* TlPb2SbTe4 in R3m: rev-vdW-DF2 V/N 34.5 A^3/atom
* Rh3BeCd in Pm-3m: r²SCAN V/N 14.3 A^3/atom
* SrAl2S4 in Cccm: r²SCAN V/N 23.7 A^3/atom
* LuBiTeO6 in P-31c: GGA-PBE V/N 14.5 A^3/atom
* Na2C2O5 in P2_1: GGA-PBEsol V/N 11.8 A^3/atom
* SnO2 in Pnma: r²SCAN+rVV10 V/N 12.8 A^3/atom [experimental value: SnO2 (P42/mnm): volume = 11.91 Å³/atom (diffraction)]
* MgAu2Al in Fm-3m: GGA-PBE V/N 17.2 A^3/atom
* RbMn2AsPo in I4mm: r²SCAN V/N 28.9 A^3/atom